First-principles data

With MS-PBEl, we obtain for RhCoRu2Ni2 (Cm) (at 8 GPa) a computed band gap of 0.00 eV.
Calculations on AgLi3I4 (#38) with HSE06 hybrid DFT yield a computed band gap of 3.96 eV.
Calculations on CoTaTi (#69) (+4.5% equibiaxial strain in (010)) with rMS-RPBEl yield a computed band gap of 0.00 eV.
Calculations on Ba2SrZr2PbO9 (P-3m1) with evGW@r2SCAN yield a computed band gap of 5.05 eV.
Calculations on AlMo4W2Ti (#160) (-2% [0001] uniaxial strain) with r2SCAN meta-GGA yield a computed band gap of 0.00 eV.
Calculations on copper germanium selenide (Cu2GeSe3) (#9) ([100]–[010] shear strain: +1.2%) with vdW-DF2 yield a computed band gap of 0.00 eV. Experimentally, unstrained Cu2GeSe3 (Cc) has a band gap of 0.81 eV (300 K, optical absorption edge).
With AM05, we obtain for WV2O8 (#35) (+1% equibiaxial strain in (001), other strain components zero) a computed band gap of 0.82 eV.
Calculations on NbCr2TiO8 (#21) (at 3 GPa) with DFT (PBEsol) yield a computed band gap of 0.00 eV.
Calculations on Sn3Pb4S6Se (#8) with SG4 (remark: doubtful: the k-points may have missed a band edge, or a crossing of bands) yield a computed band gap of 0.36 eV.
With HSE06 hybrid DFT, we obtain for Ru2La3Si3 (#12) a computed band gap of 0.00 eV.
Calculations on B27 titanium monosilicide ([010]–[001] shear strain: +3%) with rev-vdW-DF2 yield a computed band gap of 0.00 eV. As measured, unstrained TiSi (Pnma) has a band gap of 0 eV (metallic, no gap).
With HLE16, we obtain for C4H7BrINS2 (#9) a computed band gap of 2.63 eV.